nickeline (NiAs) (space group P63/mmc)
functional: PET-OMAD-S (machine-learned potential)
arithmetic mean of the Voigt and Reuss shear moduli: 42.75 GPa
E_Hill: 116.6 GPa
C11: 190.1 GPa
C12: 126.0 GPa
C13: 110.9 GPa
C33: 211.5 GPa

NaCl-type BaSe
functional: GGA-PBEsol
arithmetic mean of the Voigt and Reuss shear moduli: 22.82 GPa
E_Hill: 57.62 GPa
C11: 93.92 GPa
C12: 13.74 GPa
C44: 15.36 GPa
maximum phonon frequency at Γ (simulation cell): 118.4 1/cm

NbTiCN (space group P3m1, no. 156)
functional: PET-OMat-S (machine-learned potential)
arithmetic mean of the Voigt and Reuss shear moduli: 126.9 GPa
E_Hill: 323.3 GPa
C11: 398.9 GPa
C12: 93.76 GPa
C13: 178.6 GPa
C33: 492.0 GPa
observed: NbTiCN (alloy, Fm-3m): Young's modulus = 460 GPa (sound velocity)

ilmenite-type MgSnO3
functional: PET-OMAD-S (machine-learned potential)
arithmetic mean of the Voigt and Reuss shear moduli: 76.17 GPa
E_Hill: 195.1 GPa
C11: 282.6 GPa
C12: 122.3 GPa
C13: 83.01 GPa
C33: 215.4 GPa

wurtzite MgS (space group P63mc)
functional: GGA-PBEsol
arithmetic mean of the Voigt and Reuss shear moduli: 17.74 GPa
E_Hill: 48.28 GPa
C11: 84.47 GPa
C12: 49.91 GPa
C13: 43.80 GPa

YScN2 (space group P3m1)
functional: MACE-MPA-0 (machine-learned potential)
remark: doubtful
arithmetic mean of the Voigt and Reuss shear moduli: 54.09 GPa
E_Hill: 143.1 GPa
polycrystalline Poisson's ratio ν (Hill average): 0.323
v_L (polycrystal): 6.887 km/s
polycrystalline shear wave velocity: 3.525 km/s
Debye temperature derived from elastic moduli: 472.1 K

K4ZnP2 (space group R-3m)
functional: GGA-PBEsol
arithmetic mean of the Voigt and Reuss shear moduli: 8.94 GPa
E_Hill: 23.08 GPa
C11: 33.35 GPa
C12: 11.04 GPa
C13: 8.06 GPa

NaYSe2 (space group R-3m)
functional: PET-OMAD-S (machine-learned potential)
arithmetic mean of the Voigt and Reuss shear moduli: 24.74 GPa
E_Hill: 61.09 GPa
C11: 84.21 GPa
C12: 22.02 GPa
C13: 20.26 GPa
C33: 57.46 GPa

ordered Mg0.25Cd0.75Te (space group Cm, no. 8)
functional: GGA-PBEsol
arithmetic mean of the Voigt and Reuss shear moduli: 12.80 GPa
E_Hill: 34.70 GPa
maximum phonon frequency at Γ (simulation cell): 252.0 1/cm
formation energy referenced to the P63mc phases of CdTe and MgTe: 1.977 meV per atom
polycrystalline Poisson's ratio ν (Hill average): 0.355
v_L (polycrystal): 3.273 km/s

BaAgSb (space group P6_3/mmc, no. 194)
functional: GGA-PBEsol
arithmetic mean of the Voigt and Reuss shear moduli: 28.27 GPa
E_Hill: 70.30 GPa
C11: 104.4 GPa
C12: 36.43 GPa
C13: 26.06 GPa
C33: 52.29 GPa

ZnO, under 12 GPa
functional: GGA-PBEsol
arithmetic mean of the Voigt and Reuss shear moduli: 28.44 GPa
E_Hill: 81.43 GPa
C11: 237.9 GPa
C12: 185.2 GPa
C13: 172.2 GPa
observed: ZnO (P63mc) at ambient pressure: shear modulus = 44.2 GPa, C12 = 121.1 GPa (single crystal), C13 = 106.1 GPa (300 K); ZnO (wurtzite, P63mc) at ambient pressure: Young's modulus = 124 GPa, C11 = 209.6 GPa

TiMoN2 (space group P-6m2)
functional: PET-OMAD-S (machine-learned potential)
arithmetic mean of the Voigt and Reuss shear moduli: 194.0 GPa
E_Hill: 478.1 GPa
C11: 548.0 GPa
C12: 160.5 GPa
C13: 156.0 GPa
C33: 641.6 GPa

half-Heusler TiNiSb
functional: PET-OMAD-S (machine-learned potential)
arithmetic mean of the Voigt and Reuss shear moduli: 44.97 GPa
E_Hill: 120.6 GPa
C11: 189.5 GPa
C12: 95.20 GPa
C44: 43.58 GPa
polycrystalline Poisson's ratio ν (Hill average): 0.341

zinc-blende GaP (space group F-43m)
functional: PET-OMAD-S (machine-learned potential)
arithmetic mean of the Voigt and Reuss shear moduli: 45.04 GPa
E_Hill: 113.4 GPa
C11: 119.0 GPa
C12: 58.14 GPa
C44: 58.57 GPa
maximum phonon frequency at Γ (simulation cell): 355.4 1/cm
observed: shear modulus = 56 GPa (polycrystal, 298 K), Young's modulus = 139 GPa (polycrystal, 298 K), C11 = 141.2 GPa (single crystal, 300 K), C12 = 62.53 GPa (single crystal, 300 K), C44 = 70.3 GPa (quoted from Yogurtcu et al. 1981)

Ag
functional: PET-OMAD-S (machine-learned potential)
arithmetic mean of the Voigt and Reuss shear moduli: 40.63 GPa
E_Hill: 108.8 GPa
C11: 148.2 GPa
C12: 94.60 GPa
C44: 53.71 GPa
polycrystalline Poisson's ratio ν (Hill average): 0.339
observed: shear modulus = 30.3 GPa (fcc), Young's modulus = 76 GPa (fcc, annealed), C11 = 129.8 GPa (fcc, single crystal, 100 K), C12 = 90.7 GPa (fcc, single crystal, 298 K), C44 = 46.4 GPa (single crystal, 300 K, ultrasonic pulse-echo), Poisson's ratio = 0.37 (fcc, annealed)

VPd2 (space group Immm, no. 71)
functional: PET-OMAD-S (machine-learned potential)
arithmetic mean of the Voigt and Reuss shear moduli: 88.70 GPa
E_Hill: 233.6 GPa
polycrystalline Poisson's ratio ν (Hill average): 0.316
v_L (polycrystal): 5.596 km/s
polycrystalline shear wave velocity: 2.900 km/s
Debye temperature derived from elastic moduli: 402.5 K

M'-type YTaO4
functional: GGA-PBEsol
arithmetic mean of the Voigt and Reuss shear moduli: 74.38 GPa
E_Hill: 192.6 GPa
polycrystalline Poisson's ratio ν (Hill average): 0.295
v_L (polycrystal): 5.788 km/s
polycrystalline shear wave velocity: 3.122 km/s
Debye temperature derived from elastic moduli: 451.8 K
observed: YTaO4 (P2/c): Young's modulus = 182 GPa (film, nanoindentation)

GaAl2SbP2 (space group P3m1, no. 156)
functional: PET-OMat-S+D3(BJ) (machine-learned potential)
arithmetic mean of the Voigt and Reuss shear moduli: 32.53 GPa
E_Hill: 84.19 GPa
C11: 112.5 GPa
C12: 41.09 GPa
C13: 42.37 GPa
C33: 139.4 GPa

WGeC2 (space group P3m1, no. 156)
functional: PET-OMAD-S (machine-learned potential)
arithmetic mean of the Voigt and Reuss shear moduli: 68.16 GPa
E_Hill: 183.7 GPa
C11: 304.9 GPa
C12: 141.8 GPa
C13: 133.4 GPa
C33: 387.5 GPa

TaWMoRu (space group F-43m, no. 216)
functional: MACE-MPA-0 (machine-learned potential)
arithmetic mean of the Voigt and Reuss shear moduli: 94.54 GPa
E_Hill: 256.1 GPa
C11: 416.8 GPa
C12: 232.2 GPa
C44: 96.04 GPa
polycrystalline Poisson's ratio ν (Hill average): 0.355

CsNa3Cl4 (space group Pm-3m)
functional: GGA-PBEsol
arithmetic mean of the Voigt and Reuss shear moduli: 9.79 GPa
E_Hill: 25.23 GPa
maximum phonon frequency at Γ (simulation cell): 229.6 1/cm
polycrystalline Poisson's ratio ν (Hill average): 0.288
v_L (polycrystal): 3.680 km/s
polycrystalline shear wave velocity: 2.007 km/s

L10 CuPd
functional: GGA-PBEsol
arithmetic mean of the Voigt and Reuss shear moduli: 52.82 GPa
E_Hill: 144.6 GPa
maximum phonon frequency at Γ (simulation cell): 243.5 1/cm
polycrystalline Poisson's ratio ν (Hill average): 0.369

KLiTe (space group P4/nmm, no. 129)
functional: GGA-PBEsol
arithmetic mean of the Voigt and Reuss shear moduli: 12.68 GPa
E_Hill: 31.72 GPa
C11: 42.48 GPa
C12: 8.34 GPa
C13: 14.45 GPa
C33: 31.72 GPa

TaMo3 (space group P4/mmm)
functional: PET-OMAD-S (machine-learned potential)
arithmetic mean of the Voigt and Reuss shear moduli: 83.97 GPa
E_Hill: 225.5 GPa
C11: 398.2 GPa
C12: 160.6 GPa
C13: 160.4 GPa
C33: 389.4 GPa

ZnGeN2 (space group R3m)
functional: PET-OMAD-S (machine-learned potential)
arithmetic mean of the Voigt and Reuss shear moduli: 78.55 GPa
E_Hill: 202.1 GPa
C11: 283.0 GPa
C12: 110.9 GPa
C13: 81.28 GPa
C33: 308.9 GPa

rock-salt YSe
functional: PET-OMAD-S (machine-learned potential)
arithmetic mean of the Voigt and Reuss shear moduli: 24.12 GPa
E_Hill: 65.51 GPa
C11: 201.4 GPa
C12: 14.75 GPa
C44: 4.93 GPa
maximum phonon frequency at Γ (simulation cell): 209.5 1/cm

B3 AlP, sheared by +3.6% between the [110] and [001] axes
functional: GGA-PBEsol
arithmetic mean of the Voigt and Reuss shear moduli: 46.01 GPa
E_Hill: 117.2 GPa
total energy per atom referenced to zero strain: 4.974 meV per atom
shear component of the stress tensor: 2.165 GPa
polycrystalline Poisson's ratio ν (Hill average): 0.274

fluorite-type CuAl2
functional: PET-OMAD-S (machine-learned potential)
arithmetic mean of the Voigt and Reuss shear moduli: 53.57 GPa
E_Hill: 136.1 GPa
C11: 159.1 GPa
C12: 68.90 GPa
C44: 60.08 GPa
polycrystalline Poisson's ratio ν (Hill average): 0.271
observed: CuAl2 (I4/mcm): shear modulus = 41.4 GPa (4.2 K, ultrasonic pulse-echo), Young's modulus = 110 GPa, Poisson's ratio = 0.34

TaWN (space group P3m1, no. 156)
functional: PET-OMat-S (machine-learned potential)
arithmetic mean of the Voigt and Reuss shear moduli: 33.25 GPa
E_Hill: 95.77 GPa
C11: 297.5 GPa
C12: 218.5 GPa
C13: 262.9 GPa
C33: 388.2 GPa

ordered Sc0.25In0.25Al0.5N (space group R3m, no. 160)
functional: PET-MAD-S 1.6 (machine-learned potential)
arithmetic mean of the Voigt and Reuss shear moduli: 144.6 GPa
E_Hill: 358.4 GPa
C11: 449.2 GPa
C12: 151.9 GPa
C13: 86.26 GPa
C33: 516.8 GPa

NbVRuC (space group P-6m2)
functional: PET-MAD-S 1.6 (machine-learned potential)
arithmetic mean of the Voigt and Reuss shear moduli: 72.27 GPa
E_Hill: 196.5 GPa
C11: 382.1 GPa
C12: 126.0 GPa
C13: 168.2 GPa
C33: 418.2 GPa

KScO2 (space group R-3m)
functional: PET-OMAD-S (machine-learned potential)
arithmetic mean of the Voigt and Reuss shear moduli: 63.92 GPa
E_Hill: 158.6 GPa
C11: 220.8 GPa
C12: 62.23 GPa
C13: 40.31 GPa
C33: 194.7 GPa